First-principles data

- rhombohedral LiInCl4 [R-3m]: PBEsol mean atomic volume 22.1 Å³ per atom
- AgNiSn2 [P-3m1]: PET-OMat-S (machine-learned potential) mean atomic volume 20.4 Å³ per atom
- tetragonal AlVO4 [P-42_1m]: PBEsol mean atomic volume 9.6 Å³ per atom
- monoclinic HfTi5C3N3 [Cm]: PET-OMAD-S (machine-learned potential) mean atomic volume 10.0 Å³ per atom
- Sr2MgWO6 [Fm-3m]: MACE-MPA-0 (machine-learned potential) mean atomic volume 12.9 Å³ per atom
- TiO2-B: PET-MAD-S 1.6 (machine-learned potential) mean atomic volume 11.9 Å³ per atom [measured: TiO2 (P42/mnm): volume = 10.41 Å³/atom (diffraction)]
- triclinic Li2ZnHfH8 [P-1], at 5 GPa: MACE-MPA-0 (machine-learned potential) mean atomic volume 8.5 Å³ per atom
- cubic HfO2 [Fm-3m]: PBE mean atomic volume 10.9 Å³ per atom [measured: volume = 11.15 Å³/atom (diffraction)]
- ScIn3O6 [P-3m1], -0.8% uniaxial strain along [11-20]: PBE mean atomic volume 13.6 Å³ per atom
- cubic Ti2AlSe4 [Fd-3m], at 9 GPa: PBEsol mean atomic volume 19.2 Å³ per atom
- zinc-blende GaSb, +4.5% isotropic strain within the (001) plane: r2SCAN mean atomic volume 30.3 Å³ per atom
- tetragonal TiCoNiSi6 [I4mm], uniaxial strain ε = +4.5% along [100]: PBE mean atomic volume 14.6 Å³ per atom
- cubic ScFe2 [Fd-3m]: MACE-MPA-0 (machine-learned potential) mean atomic volume 14.3 Å³ per atom [measured: volume = 14.53 Å³/atom (diffraction)]
- rock-salt VN [Fm-3m]: PBE mean atomic volume 8.7 Å³ per atom [measured: volume = 8.79 Å³/atom (diffraction)]
- trigonal CaSc2Si2O8 [P-3c1], -0.8% isotropic strain within the (0001) plane: PBE mean atomic volume 14.7 Å³ per atom
- tetragonal Pb2ZrNbO6 [P4mm]: PBE mean atomic volume 14.5 Å³ per atom